Computed values

## Zn$_2$K$_2$AsSb in P$\bar{6}$m2, hexagonal
PBE0 results
computed minimum direct band gap: 1.056 eV

## thallium bismuth sulfide in R3m, rhombohedral
GGA-PBEsol results
V/N: 26.4 Å³/atom
measured: TlBiS2 (R-3m): volume 26.59 Å³/atom (295 K, diffraction)

## Ti$_3$La$_4$O$_{12}$ in R$\bar{3}$, rhombohedral, +2.25% biaxial strain in the (0001) plane, other dimensions held
r2SCAN meta-GGA results
lowest zone-centre optic mode frequency (negative when imaginary): 53.04 cm⁻¹
direction-averaged optical dielectric constant: 5.454
direction-averaged n(0): 2.335
double refraction (n$_e$ − n$_o$): -0.177

## InAlZnO$_4$ in Imma, orthorhombic
TASK results
hole effective mass m$_h$* harmonically averaged over directions: 1.479 m_e

## Pd$_7$Mn in Fm$\bar{3}$m, cubic
MACE-MPA-0 (machine-learned potential) results
remark: not the ground state
V/N: 15.5 Å³/atom

## Zr2CN in P63/mmc
rSCAN results
N(E) within ~0.2 eV of E$_F$: 0.343 states/eV per atom

## ordered AlP$_{0.5}$Sb$_{0.5}$ in Pmc2$_1$, orthorhombic
r²SCAN+SOC results
remark: doubtful: it includes the strain energy of another functional's geometry
formation energy from the elements: -0.45 eV/atom

## AlB$_2$N$_2$P in I$\bar{4}$m2, tetragonal
PET-OMAD-S (machine-learned potential) results
remark: without LO-TO splitting
highest phonon wavenumber at q = 0 (without LO–TO splitting): 898 cm⁻¹

## Ga$_2$Au$_2$ScCa in P$\bar{3}$m1, trigonal
r²SCAN+SOC results
N(E) within ~0.2 eV of E$_F$: 0.378 states/eV per atom

## SnHfSe in P4/nmm, tetragonal
DFT-LDA results
remark: doubtful
N(E) within ~0.2 eV of E$_F$: 0.265 states/eV per atom

## 2H-tin disulfide, +0.8% biaxial strain in the (10-10) plane
r²SCAN+rVV10 results
elastic strain energy: 0.684 meV per atom
average of the two in-plane principal stresses (tension taken as positive): 0.656 GPa

## Sc4SiSe3 in I4/mmm, +1% uniaxial strain along [100]
GGA-PBEsol results
remark: without LO-TO splitting
highest phonon wavenumber at q = 0 (without LO–TO splitting): 361 cm⁻¹

## Ge$_2$Si in I$\bar{4}$m2, tetragonal, +3% shear strain between [001] and [110]
HSE06 hybrid DFT results
computed minimum direct band gap: 0.956 eV

## Al$_2$Cu$_2$PtAg$_3$ in Fmmm, orthorhombic
PET-MAD-S 1.6 (machine-learned potential) results
remark: doubtful: the cell and its end members may not have kept one structure
Pt$_2$CuAl–Ag$_2$CuAl mixing energy (P4/mmm endmembers as reference): 5.658 meV per atom

## SnAlCuS$_4$ in I$\bar{4}$, tetragonal, on the lattice of CuAlSnSe4
HSE06 hybrid DFT results
average nearest-neighbor distance ⟨d$_{NN}$⟩: 2.349 Å
average distance from the S site to its 3 nearest neighbors: 2.401 Å

## Na2In3Br4Cl in C2/m
r2SCAN meta-GGA results
remark: doubtful
hole effective mass m$_h$* harmonically averaged over directions: 0.964 m_e